crystal & space group & system & functional & result & experiment \\
\hline
SrBeAsH & P3m1 & - & GLLB-SC & hole mass (harmonic mean over directions) 0.900 m_e & - \\
BeZnPb2As4 & I-4 & - & MACE-MPA-0 (machine-learned potential) & volume 25.3 Å³/atom & - \\
YPdAl$_2$ & Cmcm & - & r2SCAN & lattice constant a 4.269 Å; lattice constant b 10.31 Å; lattice constant c 6.912 Å; density 5.442 g/cm³; mean distance to the nearest neighbour 2.646 Å & - \\
HfIrPtNi & Pmmm & - & r2SCAN & spin polarisation near the Fermi level -56.60 %; largest spin moment on one atom 0.527 μB & - \\
Rh4Pt & I4/m & - & r2SCAN & volume 14.0 Å³/atom & - \\
Ta3Pd & Pm-3n & - & optPBE-vdW & Poisson's ratio (Hill average) 0.319; longitudinal speed of sound in a polycrystal 4.546 km/s; transverse speed of sound in a polycrystal 2.342 km/s; elastic Debye temperature 300.1 K & - \\
MoN$_2$F$_4$ & P$\bar{1}$ & at a pressure of 4 GPa & rVV10 & lowest optical phonon at the zone centre (negative if imaginary) 41.31 cm⁻¹ & - \\
rock-salt SrO & Fm-3m & +1.5% uniaxial strain along [001] & SCAN & volume 17.3 Å³/atom & unstrained SrO (Fm-3m): volume = 17.01 Å³/atom (diffraction) \\